Computed values

According to MACE-MPA-0 (machine-learned potential), trigonal Co-Pt-Ni compound Co₃PtNi₂ in P3m1 has an elastic stiffness coefficient c44 of 90.16 GPa, a VRH Poisson's ratio of 0.284, a longitudinal wave speed c_L in a polycrystal of 5.519 km/s, a S-wave velocity of the polycrystalline material of 3.029 km/s and a Debye temperature derived from elastic moduli of 438.3 K.
According to DFT (r2SCAN), trigonal Ti-W-Mn compound TiWMn₄ in P3̄m1 has an electronic density of states near the Fermi level (within about 0.4 eV) of 1.264 states/eV per atom, a Hill shear modulus of 85.58 GPa, a VRH-averaged elastic modulus E of 232.9 GPa, an elastic stiffness coefficient c11 of 397.1 GPa, an elastic stiffness coefficient c12 of 245.3 GPa and an elastic stiffness coefficient c13 of 195.7 GPa.
At the PET-OMat-S (machine-learned potential) level, monoclinic magnesium cadmium telluride MgCd₃Te₄ in Pc shows a volume of 35.9 Å³/atom.
At the hybrid DFT (HSE06) level, tetragonal Rb₂SnClBr₅ in I4mm (remark: doubtful) shows a hole eff. mass (directional harmonic avg.) of 1.243 m_0.
At the hybrid DFT (HSE06) level, rhombohedral manganese platinum telluride MnPtTe in R3m shows a largest local magnetic moment (spin contribution) of 4.394 Bohr magnetons.
According to DFT (PBEsol), rhombohedral silver samarium sulfide AgSmS₂ in R3̄m has a density of 6.521 g/cm³, an average distance from each atom to its closest neighbor of 2.744 Å, a unit-cell edge length a of 4.085 Å, a lattice constant c of 17.04 Å and a ⟨d⟩ from the Ag site to its 6 NNs of 2.735 Å.
According to DFT (r2SCAN), tetragonal CdPb₄SSe₄ in I4/m (constrained to the MgPb₄SSe₄ lattice) has an average distance from each atom to its closest neighbor of 2.858 Å and a ⟨d⟩ from the Cd site to its 6 NNs of 2.891 Å.
At the optPBE-vdW level, monoclinic Li₃SbO₄ in C2/m (remark: without LO-TO splitting) shows a top zone-centre optical mode of 662 1/cm.
According to MACE-MPA-0 (machine-learned potential), tetragonal GeSiO₄ in P4̄2₁m ((100) in-plane biaxial strain of +1.6%) has a volume of 9.0 Å³/atom.
At the DFT (r2SCAN) level, monoclinic gallium aluminum phosphide GaAl₂P₃ in Cc (+2% strain along [100], no Poisson relaxation) shows a calculated band-gap energy of 1.87 eV.
According to PET-OMat-S (machine-learned potential), tetragonal titanium niobium germanide TiNb₂Ge₂ in P4/mbm has an elastic stiffness coefficient c44 of 112.2 GPa, a VRH Poisson's ratio of 0.260, a longitudinal wave speed c_L in a polycrystal of 6.205 km/s, a S-wave velocity of the polycrystalline material of 3.533 km/s and a Debye temperature derived from elastic moduli of 457.3 K.
According to DFT (PBEsol), hexagonal U-Ni-Al compound U₂Ni₃Al in P6₃/mmc (+2.4% strain along [112̄0], no Poisson relaxation) has a total magnetic moment per atom of 0.41 μ_B/atom.
According to hybrid DFT (HSE06), monoclinic Ti₂MnSe₃S₃ in Cm has a calculated band-gap energy of 0.00 eV.
According to SCAN+rVV10, orthorhombic NTe in Cmcm (initial symmetry P21/c) has an electronic density of states near the Fermi level (within about 0.4 eV) of 0.212 states/eV per atom and a structural energy difference relative to the Cmcm form of -0.93 meV atom⁻¹.
At the DFT (r2SCAN) level, orthorhombic V-Pd-Au compound VPd₂Au in Cmcm (remark: not the ground state) shows a calculated band-gap energy of 0.00 eV.
According to DFT (PBEsol), tetragonal molybdenum cobalt silicide MoCo₃Si₂ in P4/mmm (constrained to the MoRu₃Si₂ lattice) has a bulk modulus of 109 GPa.
At the DFT (LDA) level, HfTi2Te6 in P-31c shows an electronic density of states near the Fermi level (within about 0.4 eV) of 0.514 states/eV per atom.
At the DFT (r2SCAN) level, tetragonal LaGaH₄F₂ in I4/mmm shows a volume of 17.2 Å³/atom.
According to hybrid DFT (HSE06), orthorhombic Nb-Co-Ni compound NbCoNi in Cmcm has a volume of 12.6 Å³/atom.
At the DFT (PBEsol) level, tetragonal V-Cr compound V₇Cr in I4/mmm shows a volume of 12.7 Å³/atom.
According to DFT (PBEsol), T′-phase La₂CuO₄ has a volume of 14.0 Å³/atom. Measurements on La2CuO4 (Cmce) find a volume of 13.63 Å³/atom (diffraction).
According to PBEsol+SOC, orthorhombic Ru-Ir-Co-Ni compound Ru₂IrCo₃Ni₂ in Pmmm ((001) in-plane biaxial strain of -1.5%) has a total magnetic moment per atom of 0.66 μ_B/atom.
At the DFT (r2SCAN) level, rhombohedral Rb-K-Cu-Bi compound RbK₄CuBi₂ in R3̄m shows a volume of 38.3 Å³/atom.
At the ωB97X level, H2Ca2O3 in P-3m1 (+1.6% uniaxial strain along [11-20]) shows a calculated minimum vertical band gap of 10.30 eV and a median photon energy of the optical transitions of 16.89 eV.